Compound; Symmetry; System; observed; Theory; Remark; Result
AuLa; Cmcm; -; -; DFT-r2SCAN; -; volume 27.7 Å³/atom
PtY; Cmcm; -; -; DFT-PBEsol; -; "phonon-limited resistivity at 300 K along the best direction 10.89 μΩ cm; ratio of the highest to the lowest resistivity by direction 2.40; phonon-limited resistivity at 77 K by Ziman's formula 2.90 μΩ cm; rise of the phonon-limited resistivity with temperature at 300 K 0.35 % per K; Drude lifetime of the electrons at 300 K 13.4 fs; plasma energy in PBEsol 4.98 eV"
vacancy-ordered double perovskite Cs2PtCl6; Fm-3m; -; optical gap = 2.16 eV (powder); DFT-HSE06; -; calculated least direct gap 3.42 eV
O₃RbTa; R3m; -; -; DFT-PBEsol; -; density 7.98 g/cm³
In2TeSe2; Cc; -; -; r2SCAN+rVV10, averaged at 300 K; -; mean hole mass 0.94 mₑ
CsNbS₃; P6₃mc; -; -; r2SCAN+rVV10; -; formation energy -1.31 eV/atom
Pb2Bi2O5; C2/m; -; Pb2Bi2O5 (phase not stated): density = 9 g/cm³; r2SCAN+rVV10; -; "density 9.24 g/cm³; energy above competing phases 41 meV/atom; cohesive energy 4.11 eV/atom"
SrAl2O4; I422; -; SrAl2O4 (P21): volume = 13.71 Å³/atom (diffraction); DFT-r2SCAN; -; volume 13.8 Å³/atom
Rb2KInF6; I4/m; -; Rb2KInF6 (Fm-3m): highest zone-centre phonon = 507 cm⁻¹ (Raman scattering); DFT-r2SCAN; without LO-TO splitting; highest zone-center phonon 499 cm-1
CsPbCl3; P4/mbm; -; CsPbCl3 (cubic perovskite, Pm-3m): density = 4.168 g/cm³ (323 K, X-ray); r2SCAN+rVV10; -; "density 4.28 g/cm³; energy above competing phases 13 meV/atom; cohesive energy 3.39 eV/atom"
rhombohedral CsGeCl3; R3m; -; -; DD-r2SCANH with spin-orbit coupling; -; calculated band gap 3.21 eV
CaRh6SiP3; P-6m2; -; -; DFT-r2SCAN; -; formation energy -0.96 eV/atom
cubic SrF2; Fm-3m; -; formation enthalpy = -1217.1 kJ/mol (cubic, 298 K); DFT-HSE06; -; formation energy -4.08 eV/atom
ZnGeN2; I-42d; -; -; DFT-HSE06; -; formation energy -0.25 eV/atom
cubic Na₃Sb; -; -; Na3Sb (P63/mmc): volume = 29.48 Å³/atom (diffraction); DFT-r2SCAN; -; volume 26.0 Å³/atom
Ra4ZrSe6; R-3c; -; -; r2SCAN+rVV10; -; "density 6.57 g/cm³; cohesive energy 4.75 eV/atom"
Ti2SnSb3; Fmm2; -; -; DFT-r2SCAN; -; formation energy -0.36 eV/atom
Ge₂Pd₂Th; I4/mmm; -; -; DFT-r2SCAN; -; magnetic moment 0.00 μB/atom
GeHLiTh; P6̄m2; temperature: 300; -; self-consistent phonons (a learned potential corrected by r2SCAN, on DFT's structure as the potential relaxed it when warm); -; "lowest static frequency in the superlattice at 300 K by SCPH in a potential corrected to r2SCAN 56 cm⁻¹; static frequency of the softest mode that doubles the cell at 300 K by SCPH in a potential corrected to r2SCAN 85 cm⁻¹; static frequency of the lowest optical mode at Γ at 300 K by SCPH in a potential corrected to r2SCAN 125 cm⁻¹; static frequency of the lowest optical mode at Γ, if it's polar, at 300 K by SCPH in a potential corrected to r2SCAN 125 cm⁻¹; anharmonicity σ at 300 K by SCPH in a potential corrected to r2SCAN 0.26; volume at 300 K by SCPH in a potential corrected to r2SCAN 16.43 Å³ per atom"
Na3O(NO2); Amm2; -; -; DFT-r2SCAN; -; volume 13.8 Å³/atom
KSbSn; R3m; -; -; r2SCAN+rVV10; -; "density-of-states mass of the electrons 0.96 mₑ; electron mass in the lightest direction 0.22 mₑ; electron mass in the heaviest direction 0.46 mₑ; electrons' distance to the next band at their edge 1.75 eV; density-of-states mass of the holes 1.25 mₑ; hole mass in the lightest direction 0.13 mₑ"
IOSb; Cmce; -; -; DFT-r2SCAN; -; electron effective mass 0.35 m_e
Heusler InNi₂Ti; -; -; -; DFT-r2SCAN; -; magnetic moment 0.00 μB/atom
Li2CaS2; P-3m1; -; -; perturbation theory for the dielectric response (r2SCAN); -; electronic permittivity behind the polarons 4.10